Simulation summary

antifluorite dilithium selenide | PET-OMAD-S+D3(BJ) (machine-learned potential) | average volume per atom 16 Å³ per atom; vs lab value: volume = 18.05 Å³/atom (diffraction)
ZnTe in F-43m | DFT (PBE) | average volume per atom 29 Å³ per atom; vs lab value: volume = 28.08 Å³/atom (diffraction)
cubic gallium monophosphide, +0.5% (001) biaxial strain | r2SCAN meta-GGA | average volume per atom 20 Å³ per atom; vs lab value: unstrained GaP (F-43m): volume = 20.24 Å³/atom (diffraction)
fcc copper, -1.6% (001) biaxial strain | DFT (PBEsol) | average volume per atom 11 Å³ per atom; vs lab value: unstrained Cu (Fm-3m): volume = 11.81 Å³/atom (diffraction)